{"formula": "MgRh2Bi", "sg": "Fm-3m", "xc": "DFT-r2SCAN", "maximum on-site magnetic moment [μB]": 0.43, "saturation magnetic polarisation Js [T]": 0.15, "magnitude of the spin polarisation P at the Fermi energy [%]": 32, "E(lowest non-FM order) − E(FM) [meV per magnetic atom]": 19}
{"formula": "CsAl2I7", "sg": "Fdd2", "xc": "DFT-PBE", "density [g/cm3]": 2.06, "decomposition energy (negative if stable) [meV per atom]": 5, "cohesive energy of the solid [eV/atom]": 2.57}
{"formula": "VCo2IrH", "sg": "P42/mmc", "xc": "DFT-r2SCAN", "magnetic anisotropy field μ₀H_K calculated self-consistently with r²SCAN [T]": 17.5, "magnetic hardness parameter κ (self-consistent r2SCAN)": 6.51, "theoretical maximum BH product from self-consistent r2SCAN calculations [kJ/m³]": 8, "μ_0M (r2SCAN) [T]": 0.21}
{"formula": "MnCl", "sg": "P-3m1", "xc": "r2SCAN+rVV10", "total magnetic moment per atom [μB per atom]": 0.0}
{"formula": "SnNb3Se3", "sg": "P63/m", "xc": "DFT-r2SCAN", "total magnetic moment per atom [μB per atom]": 0.0}
{"formula": "Sc3Ru3PS2", "sg": "P-62m", "xc": "DFT-PBE", "total magnetic moment per atom [μB per atom]": 0.0}
{"formula": "TlY(CN2)2", "sg": "P-3m1", "xc": "DFT-HSE06", "theoretical band gap [eV]": 3.1}
{"formula": "Na2HgF6", "sg": "Fm-3m", "xc": "DFT-r2SCAN", "total magnetic moment per atom [μB per atom]": 0.0}
{"formula": "high-temperature cubic RbClO4", "xc": "DFT-r2SCAN", "atomic volume [Å^3/atom]": 18, "measured": "volume = 18.65 Å³/atom (diffraction)"}
{"formula": "Li2CrF4", "sg": "Immm", "xc": "r2SCAN+U", "ΔEf [eV/atom]": -2.9}
{"formula": "WNi2Ir", "sg": "I4/mmm", "xc": "DFT-r2SCAN", "bulk elastic modulus [GPa]": 298}
{"formula": "Li14Si3O13", "sg": "C2", "xc": "a learned potential, on a structure that the potential relaxed and DFT didn't", "mean atomic volume of the structure optimised with a machine-learned potential and not with DFT [Å^3/atom]": 9.13, "MLFF formation energy E_form of the MLFF-optimised structure without DFT re-optimisation [eV/atom]": -2.559, "ΔE_MLIP vs. competing phases (MLIP-relaxed, not DFT-relaxed) [meV per atom]": 64}
{"formula": "VO2", "sg": "Cm", "xc": "r2SCAN+U", "theoretical band gap [eV]": 0.4, "measured": "VO2 (P21/c): optical gap = 0.6 eV (threshold of d-d transitions, optical absorption)"}
{"formula": "Ba2LaNbO6", "sg": "C2/m", "xc": "DFT-r2SCAN", "ΔEf [eV/atom]": -3.3}
{"formula": "Sc6NiSi3", "sg": "P21/m", "xc": "DFT-PBE", "ΔEf [eV/atom]": -0.6}
{"formula": "Tl5S2Cl", "sg": "I4/mcm", "xc": "r2SCAN+rVV10", "density [g/cm3]": 8.41, "decomposition energy (negative if stable) [meV per atom]": 14, "cohesive energy of the solid [eV/atom]": 3.01}